{"formula": "LaYNpO6", "sg": "P-31c", "xc": "r2SCAN+U", "site moments (Np) [μB]": 1.05, "site moments (O) [μB]": -0.05}
{"formula": "La2Ni3AgAs4", "sg": "P-4m2", "xc": "r²SCAN", "formation energy [eV per atom]": -0.84}
{"formula": "Sc4SiAsSe2", "sg": "P2/m", "xc": "r²SCAN", "electrons per atom (filled shells, Sc 3d)": 1.8, "band centre from the Fermi level (filled shells, Sc 3d) [eV]": -2.98, "electrons per atom (filled shells, Si 3p)": 3.4, "band centre from the Fermi level (filled shells, Si 3p) [eV]": -2.12, "electrons per atom (filled shells, As 4s)": 1.6, "band centre from the Fermi level (filled shells, As 4s) [eV]": -11.48}
{"formula": "NaDyCu2F8", "sg": "I422", "xc": "r²SCAN", "electron density of states mass [m_e]": 35, "effective density of conduction states at 300 K [per cm³]": 5.2e+21, "distance to the next conduction band of its spin [eV]": 0.00, "hole mass [m_e]": 32, "hole density of states mass [m_e]": 16, "effective density of valence states at 300 K [per cm³]": 1.6e+21}
{"formula": "EuReH9", "sg": "Cmcm", "xc": "r²SCAN", "magnetisation [T]": 0.85}
{"formula": "ThCrB4", "sg": "Pbam", "xc": "r²SCAN", "field gradient Vzz (Th) [×10²¹ V/m²]": 13.0, "field gradient's asymmetry (Th)": 0.57, "quadrupole coupling size (Th) [MHz]": 977, "highest NQR line (Th) [MHz]": 277, "field gradient Vzz (Cr) [×10²¹ V/m²]": 4.62, "field gradient's asymmetry (Cr)": 0.24}
{"formula": "Rb2BaSnSb2", "sg": "Pmc21", "case": "antimony-121 Mössbauer spectra", "xc": "r2SCAN+rVV10", "mean isomer shift against InSb [mm/s]": 0.35}
{"formula": "Ca4PtAu3", "sg": "Pmm2", "xc": "r²SCAN", "nearest neighbours (Pt–Au) [Å]": 2.83, "nearest neighbours (Au–Au) [Å]": 2.85, "nearest neighbours (Ca–Pt) [Å]": 2.94, "nearest neighbours (Ca–Au) [Å]": 3.03}
{"formula": "ScHf5Zn6", "sg": "Immm", "xc": "r²SCAN", "states at the Fermi level [per eV per atom]": 0.53}
{"formula": "C12H18O4", "sg": "P-1", "xc": "r2SCAN+rVV10", "distance to the next valence band [eV]": 0.00}
{"formula": "LaY2Sb3", "sg": "P-3m1", "xc": "r2SCAN+rVV10", "shear modulus [GPa]": 37.6, "Young's modulus [GPa]": 94.0, "Poisson ratio": 0.25, "density [g/cm³]": 6.04, "hydrostatic bulk modulus [GPa]": 62.6, "universal anisotropy index": 1.3}
{"formula": "Y8GaTe4Se3", "sg": "R-3m", "xc": "r2SCAN+rVV10", "field gradient Vzz (Ga) [×10²¹ V/m²]": -0.08, "field gradient's asymmetry (Ga)": 0.00, "quadrupole coupling size (Ga) [MHz]": 0.332, "highest NQR line (Ga) [MHz]": 0.166, "field gradient Vzz (Se) [×10²¹ V/m²]": 1.63, "field gradient's asymmetry (Se)": 0.74}
{"formula": "BaPuO2", "sg": "R-3m", "xc": "r2SCAN+U", "quadrupole coupling size (O) [MHz]": 0.165, "highest NQR line (O) [MHz]": 0.045}
{"formula": "Tl3Tb2YS6", "sg": "C2/m", "xc": "r2SCAN+rVV10", "nearest neighbours (Tb–S) [Å]": 2.75, "nearest neighbours (Y–S) [Å]": 2.75, "nearest neighbours (Tl–S) [Å]": 3.21}
{"formula": "La3Pt7Si4", "sg": "C2/m", "xc": "r²SCAN", "mean interband ε2 from 800 to 2500 nm": 34}
{"formula": "VCoB2", "sg": "Pnma", "xc": "r²SCAN", "formation energy [eV per atom]": -0.50}
{"formula": "Ba2Ni2Cu", "sg": "Immm", "xc": "r²SCAN", "nearest neighbours (Ni–Ni) [Å]": 2.32, "nearest neighbours (Ni–Cu) [Å]": 2.48, "nearest neighbours (Ba–Ni) [Å]": 3.20}
{"formula": "LaPS", "sg": "Pnma", "xc": "r²SCAN", "nearest neighbours (P–P) [Å]": 2.38, "nearest neighbours (La–S) [Å]": 2.89}
{"formula": "C4H10TeS2Br4", "sg": "P1", "xc": "r2SCAN+rVV10", "volume [Å³ per atom]": 15.7, "measured": "volume 15.81 Å³/atom (120 K, diffraction)"}
{"formula": "LaAmBr4", "sg": "C2/c", "xc": "r2SCAN+rVV10", "volume [Å³ per atom]": 30.9}
{"formula": "Co(OH)2", "sg": "C2/m", "xc": "r2SCAN+U+rVV10", "hole mass (along b) [m_e]": 0.80, "hole mass (along a) [m_e]": 3.8}
{"formula": "K2Ca(SeO3)2", "sg": "R-3m", "xc": "r2SCAN with spin–orbit coupling", "valence spin splitting [meV]": 0.00, "valence spin splitting coefficient α [eV Å]": 0.00, "conduction spin splitting [meV]": 0.00, "conduction spin splitting coefficient α [eV Å]": 0.00}
{"formula": "BaAg2In5", "sg": "Immm", "xc": "r²SCAN", "unscreened plasma energy of free electrons [eV]": 4.82, "least unscreened plasma energy over polarisations [eV]": 4.25, "lowest plasmon [eV]": 10.46, "plasmonic quality −ε1/ε2 at 633 nm": 0.77, "sunlight absorbed by an opaque piece [%]": 29, "daylight through a 10 nm film [%]": 20}
{"formula": "Li4InSbO6", "sg": "C2", "case": "antimony-121 Mössbauer spectra", "xc": "r²SCAN", "isomer shift against InSb (Sb) [mm/s]": 7.76, "quadrupole coupling (Sb) [mm/s]": 0.63, "field gradient Vzz (Sb) [×10²¹ V/m²]": -1.44, "field gradient's asymmetry (Sb)": 0.84}
{"formula": "CsBiHgBr6", "sg": "P312", "xc": "r2SCAN+rVV10", "electron density of states mass [m_e]": 0.91, "effective density of conduction states at 300 K [per cm³]": 2.2e+19, "distance to the next conduction band [eV]": 1.15, "hole mass [m_e]": 21, "hole density of states mass [m_e]": 19, "effective density of valence states at 300 K [per cm³]": 2e+21}
{"formula": "Li3TlPa4S12", "sg": "Im-3", "xc": "r²SCAN", "formation energy [eV per atom]": -1.60}
{"formula": "Ni3RuSi4", "sg": "Pm", "xc": "r²SCAN", "interband ε2 (3 eV)": 14, "interband ε2 (5 eV)": 14}
{"formula": "Ti2MoAu2", "sg": "Cmmm", "xc": "r²SCAN", "resistivity times mean free path along worst axis [×10⁻¹⁶ Ω m²]": 21.0}
{"formula": "Ca4BiTe2I", "sg": "I4/mmm", "xc": "r2SCAN+rVV10", "electron mass (in the ab plane) [m_e]": 0.31, "electron mass (along c) [m_e]": 0.50}
{"formula": "ZrPd2Zn2", "sg": "C2/m", "xc": "r²SCAN", "states at the Fermi level [per eV per atom]": 0.42}
{"formula": "Fr5AuPoO2", "sg": "P4/mmm", "xc": "HSE06", "calculated band gap [eV]": 1.64}
{"formula": "AgAl", "sg": "P-6m2", "xc": "r²SCAN", "nearest neighbours (Ag–Al) [Å]": 2.78}